Calculated properties

Calculations on AlFe$_{2}$Mn (space group F$\bar{4}$3m) with r2SCAN+SOC (remark: not the ground state) yield a DOS within ~0.2 eV of E$_{F}$ of 0.370 states/eV per atom, a maximum atom-resolved spin moment of 3.354 μ_B and a largest magnitude of the atomic orbital moment μ$_{L}$ of 0.052 μ_B.

Calculations on WTa$_{3}$S$_{6}$ (space group R3) (+2.4% strain applied along the [11$\bar{2}$0] axis) with r2SCAN+rVV10 yield a DOS within ~0.2 eV of E$_{F}$ of 0.486 states/eV per atom.

With r2SCAN, we obtain for Al$_{5}$Co$_{2}$Sc (space group I4/mmm) a DOS within ~0.2 eV of E$_{F}$ of 0.477 states/eV per atom.

Calculations on Ga$_{3}$IrTi$_{2}$ (space group R$\bar{3}$m) (at the lattice parameters of Hf$_{2}$IrGa$_{3}$) with HSE06 yield a DOS within ~0.2 eV of E$_{F}$ of 0.432 states/eV per atom.

Calculations on LiAg2BiSe4 (space group I-4) with r2SCAN yield a DOS within ~0.2 eV of E$_{F}$ of 0.231 states/eV per atom.

Calculations on Cu$_{2}$BaP$_{2}$ (space group I4/mmm) ((100) in-plane biaxial strain of +3.6%) with r2SCAN yield a DOS within ~0.2 eV of E$_{F}$ of 0.521 states/eV per atom and a mean biaxial stress (tension positive) of 4.911 GPa.

Calculations on Co$_{2}$CaP$_{2}$ (space group I4/mmm) with HSE06 yield a DOS within ~0.2 eV of E$_{F}$ of 0.285 states/eV per atom, a spin polarization near the Fermi level of 11.30 % and a maximum atom-resolved spin moment of 0.882 μ_B. As measured, Co2CaP2 (I4/mmm) has an ordered moment of 0.35 μB (single crystal, for Co, 4.2 K, zero-field 59Co NMR).

Calculations on GaIr$_{3}$Mg$_{2}$ (space group R$\bar{3}$m) (at the lattice parameters of Mg$_{2}$Co$_{3}$Ga) with optB88-vdW+SOC yield a DOS within ~0.2 eV of E$_{F}$ of 0.838 states/eV per atom.

Calculations on Ni$_{4}$PdPtFe$_{2}$ (space group P4/mmm) with LDA yield a DOS within ~0.2 eV of E$_{F}$ of 0.868 states/eV per atom, a spin polarization near the Fermi level of -58.42 %, a maximum atom-resolved spin moment of 2.858 μ_B, a magnetocrystalline anisotropy K per atom (K > 0 for an easy axis) of -0.013 meV per atom, a magnetocrystalline anisotropy energy density (positive for an easy axis) of -0.184 MJ/m³ and an orbital part of the moment on the most strongly magnetic element of 0.095 μ_B.

With PBEsol+SOC, we obtain for Cu$_{6}$NiCo (space group P4/mmm) a DOS within ~0.2 eV of E$_{F}$ of 0.896 states/eV per atom, a maximum atom-resolved spin moment of 1.424 μ_B and a largest magnitude of the atomic orbital moment μ$_{L}$ of 0.140 μ_B.

Calculations on YHfNi2 (space group P4/mmm) with r2SCAN yield a DOS within ~0.2 eV of E$_{F}$ of 0.761 states/eV per atom and a ⟨v$_{F}$⟩ of 4.137 10⁵ m/s.

With r2SCAN, we obtain for Ga$_{2}$PdPtSc$_{2}$ (space group P$\bar{6}$m2) (at the lattice parameters of Ti$_{2}$PtPdGa$_{2}$) a DOS within ~0.2 eV of E$_{F}$ of 0.421 states/eV per atom.